Simulation summary

r²SCAN gives SrAl2TiO6 (R32) an electron effective mass of 1.51 m_0.
GGA-PBEsol gives arsenopyrite iron arsenic sulfide (-0.75% biaxial strain in the (001) plane) an electron effective mass of 2.49 m_0.
GGA-PBE gives Fe2CoNi (P4/mmm) (+1% uniaxial strain along [001]) a total magnetic moment per atom of 1.9 Bohr magnetons per atom.
PBE+D3(BJ) gives ordered In0.75Ga0.25Se (P3m1) (-1% biaxial strain in the (0001) plane) an out-of-plane strain normal to (0001) of 0.600 %.
GW (G0W0 from PBEsol) gives CdZn2S3 (P3m1) (+1.2% biaxial strain in the (0001) plane) a calculated band-gap energy of 2.2 eV.
GGA-PBEsol gives Ca3Mg3N4 (P2/m) (remark: doubtful) a hole effective mass mh* harmonically averaged over directions of 1.744 m_0.
GFN1-xTB (tight binding) gives GeSi2N4 (Pm) (+1% uniaxial strain along [010]) a calculated band-gap energy of 3.7 eV.
rev-vdW-DF2 predicts that GeSc4Te7 (P-3m1) has a heat of formation of -1.0 eV per atom.
GFN1-xTB (tight binding) gives HfTi5N6 (C2/m) (-1.6% uniaxial strain along [100]) a volume per atom of 9 Å^3/atom.
DFT-LDA gives Fe3RhN (Pm-3m) (+0.8% biaxial strain in the (111) plane) a mean density of states in a window of roughly ±0.2 eV centred on EF of 1.249 states/eV per atom, a near-EF spin polarization of -4.57 %, a maximum atom-resolved spin moment of 1.907 μ_B, a strain-induced change in total energy of 1.064 meV per atom and an average in-plane normal stress (+ tensile, − compressive) of 2.591 GPa.
PET-OMAD-S (machine-learned potential) gives ordered Hf0.5Ti1.5N (Pmn21) (+1.2% biaxial strain in the (001) plane) a strain-induced change in total energy of 4.061 meV per atom and an average in-plane normal stress (+ tensile, − compressive) of 4.114 GPa.
GGA-PBE gives Fe2Sn (Cmmm) a total magnetic moment per atom of 0.0 Bohr magnetons per atom.
r²SCAN gives a two-dimensional crystal of In2Te2S an E_vac − EF of 5.4 eV.
PET-OMat-S (machine-learned potential) predicts that BaMnPbBi (Imm2) (remark: doubtful: it relaxed to a cell whose proportions differ from the given one's by over 8%; without LO-TO splitting) has an ω_max(Γ) of 169 1/cm.
r2SCAN+rVV10 gives 2H-cadmium iodide a volume per atom of 36 Å^3/atom. Experimentally, CdI2 (P3m1) has a volume of 35.47 Å³/atom (diffraction).
GGA-PBE gives Nb4CN3 (P-6m2) (remark: doubtful: it includes the strain energy of another functional's geometry) an energy relative to the Fmm2 ordering of 1.132 meV per atom.
r²SCAN predicts that ordered Ta0.5Nb0.5C (P4/mmm) has a mean density of states in a window of roughly ±0.2 eV centred on EF of 0.323 states/eV per atom, an average vF of 8.962 10⁵ m/s, a G_VRH of 208.9 GPa, a VRH Young's modulus of 516.4 GPa, an elastic stiffness c11 of 586.6 GPa and an elastic stiffness c12 of 230.0 GPa.
GGA-PBE predicts that ordered Si1.5Ge0.5C (P3m1) has a mean density of states in a window of roughly ±0.2 eV centred on EF of 0.258 states/eV per atom.
GFN1-xTB (tight binding) gives PbSi4C5 (R3m) an elastic stiffness c13 of 74.30 GPa, an elastic stiffness c33 of 398.6 GPa and an elastic stiffness c44 of 91.27 GPa.
rev-vdW-DF2 gives B2NAs (P-6m2) a volume per atom of 14 Å^3/atom.
r²SCAN predicts that ordered In0.5Ga0.5Se0.5Te0.5 (Fmmm) has a volume per atom of 29 Å^3/atom.
PBE+U predicts that La2Cu2V3O10 (I4/mmm) has a total magnetic moment per atom of 0.2 Bohr magnetons per atom.
GGA-PBEsol predicts that HfSi (Fm-3m) has a volume per atom of 19 Å^3/atom. Measurements on HfSi (Pnma) find a volume of 16.97 Å³/atom (diffraction).
r2SCAN0 gives cubic GeTiO3 a calculated Eg^dir of 4.128 eV.
GGA-PBE predicts that ordered BaZr0.5Ti0.5O3 (P4mm) (on the lattice of Pb2ZrTiO6) (remark: without LO-TO splitting) has an ω_max(Γ) of 739 1/cm.
LAK gives MoVP2Br2 (P-6m2) a calculated band-gap energy of 0.0 eV.
MACE-MPA-0 (machine-learned potential) gives K2Zn6O7 (P42/mnm) (-2.4% biaxial strain in the (001) plane) a volume per atom of 13 Å^3/atom. In the lab, unstrained K2Zn6O7 (P42nm) shows a volume of 13.20 Å³/atom (diffraction).
GGA-PBEsol predicts that PtNiGeSi (Pmc21) (+2% uniaxial strain along [001]) has a volume per atom of 14 Å^3/atom.
BKS (force field) gives SiO2 (P6322) a volume per atom of 17 Å^3/atom. When SiO2 (P3221) is measured, the volume is 12.54 Å³/atom (diffraction).
HSE06@PBE gives Ga4N3P (P-6m2) a calculated band-gap energy of 1.0 eV.
GGA-PBEsol predicts that RuCoAl2 (P4/mmm) (+2% uniaxial strain along [110]) has a volume per atom of 12 Å^3/atom.
GGA-PBEsol predicts that ordered Sn0.75Si0.25O2 (P2) (+2% uniaxial strain along [100]) has a length of lattice vector a of 4.678 angstrom, a b-axis lattice constant of 5.548 angstrom, a c-axis length of 5.036 angstrom, a ρ_calc of 6.511 g/cm³, a nearest-neighbor distance averaged over all atoms of 1.904 angstrom and a shortest O–neighbor distance in the first coordination shell of 1.791 angstrom.